Calculated properties

We ran DFT-PBE on CdNiSe2 in R3m, rhombohedral (+0.8% biaxial strain parallel to (0001)) and found that its volume is 24.3 Å³ per atom. We ran Stillinger-Weber (force field) on Cd6STe5 in P-4m2, tetragonal and found that its volume is 32.3 Å³ per atom. We ran PBE+D3(BJ) on TiF2Br2 in Cmmm (+1.6% biaxial strain in the (010) plane) and found that its volume is 25.2 Å³ per atom. We ran PET-OMat-S (machine-learned potential) on cubic zinc indium sulfide in Fd-3m, cubic and found that its volume is 22.1 Å³ per atom. Measurements on it find a volume of 21.21 Å³/atom (diffraction). We ran DFT-PBE on InBSF4 in F-43m, cubic and found that its volume is 13.5 Å³ per atom. When ordered Ge0.375Si0.625 in Pmm2, orthorhombic is calculated with DFT-PBEsol, the volume is 21.1 Å³ per atom. We ran AM05 on rocksalt vanadium carbide in Fm-3m, cubic and found that its volume is 8.8 Å³ per atom. Measurements on VC (Fm-3m) find a volume of 9.14 Å³/atom (diffraction). We ran BLYP on epsilon-indium sulfide (+1.6% biaxial strain parallel to (0001)) and found that its volume is 25.3 Å³ per atom. In experiments on unstrained In2S3 (R-3c), the volume is 21.83 Å³/atom (diffraction). When ordered CdS0.6Se0.4 in R3m, rhombohedral (+1% biaxial strain parallel to (0001)) is calculated with DFT (LDA), the volume is 25.9 Å³ per atom. When magnesium sulfide in P6_3mc, hexagonal (+1% biaxial strain parallel to (0001)) is calculated with PET-OMat-S (machine-learned potential), the volume is 23.4 Å³ per atom. In experiments on unstrained MgS (Fm-3m), the volume is 17.61 Å³/atom (diffraction). We ran optB88-vdW on MoSi2-type Zr2Pd and found that its volume is 20.3 Å³ per atom. In the lab, Zr2Pd (I4/mmm) shows a volume of 19.87 Å³/atom (diffraction). We ran PET-OMat-S (machine-learned potential) on HfNb3N4 in Imm2 (+2% biaxial strain in the (100) plane) and found that its volume is 11.4 Å³ per atom. We ran DFT (LDA) on BeCo in Pm-3m, cubic and found that its volume is 8.1 Å³ per atom. When BeCo (Pm-3m) is measured, the volume is 8.85 Å³/atom (diffraction). When ordered GeS0.5Se0.5 in R-3m, rhombohedral is calculated with DFT-PBE, the volume is 21.2 Å³ per atom. When ordered CaS0.5Te0.5 in P-6m2, hexagonal is calculated with DFT-PBEsol, the volume is 33.3 Å³ per atom. We ran SevenNet-l3i5+D3(BJ) (machine-learned potential) on antimony trisulfide in Pnma, orthorhombic and found that its volume is 23.4 Å³ per atom. Measurements on it find a volume of 24.16 Å³/atom (diffraction). When Cd2Zn3S3Se2 in R3m, rhombohedral is calculated with DFT-PBEsol, the volume is 22.7 Å³ per atom. When NaY2ScS4 in C2/m, monoclinic is calculated with DFT-PBE, the volume is 20.5 Å³ per atom. We ran PET-OMAD-S (machine-learned potential) on MoGaAs in I4mm, tetragonal and found that its volume is 14.9 Å³ per atom. When Mg2GeSiO6 in R3, rhombohedral is calculated with MACE-MPA-0 (machine-learned potential), the volume is 9.6 Å³ per atom. When Ta3W4Ag in Pm, monoclinic (uniaxial strain ∥ [010]: +1%) is calculated with EAM (force field), the volume is 17.1 Å³ per atom. When double perovskite MgPb2TeO6 in Fm-3m, cubic is calculated with DFT (r2SCAN), the volume is 12.7 Å³ per atom. Measurements on it find a volume of 12.79 Å³/atom (diffraction). We ran DFT-PBE on MnP-type palladium monosilicide and found that its volume is 15.0 Å³ per atom. Experimentally, it has a volume of 14.65 Å³/atom (diffraction). We ran PET-OMAD-S (machine-learned potential) on Mg2CdAsP in Pmm2 (-2.4% uniaxial strain along [010]) and found that its volume is 20.1 Å³ per atom. We ran rev-vdW-DF2 on Pt4Se5Te3 in P3m1 and found that its volume is 22.2 Å³ per atom. When rutile (titanium dioxide) (P = 6 GPa) is calculated with DFT-PBEsol, the volume is 10.1 Å³ per atom. In experiments on TiO2 (P42/mnm) at ambient pressure, the volume is 10.39 Å³/atom (diffraction). When Cd2Mg3S3Se2 in R3m, rhombohedral is calculated with PET-OMAD-S (machine-learned potential), the volume is 24.8 Å³ per atom. We ran PET-OMAD-S (machine-learned potential) on SRO in Cmcm, orthorhombic and found that its volume is 11.8 Å³ per atom. Experimentally, SrRuO3 (Pnma) has a volume of 12.08 Å³/atom (diffraction). We ran DFT-PBEsol on K2Zn6O7 in P42/mnm (-1.6% biaxial strain in the (001) plane) and found that its volume is 12.8 Å³ per atom. When unstrained K2Zn6O7 (P42nm) is measured, the volume is 13.20 Å³/atom (diffraction). We ran DFT (LDA) on Na2CoGaO4 in P-3m1, trigonal (P = 10 GPa) and found that its volume is 8.9 Å³ per atom. We ran DFT (LDA) on MgZnBr4 in Cmmm and found that its volume is 24.4 Å³ per atom. We ran MACE-MPA-0 (machine-learned potential) on Pb2ZnS3 in P3m1 and found that its volume is 29.5 Å³ per atom.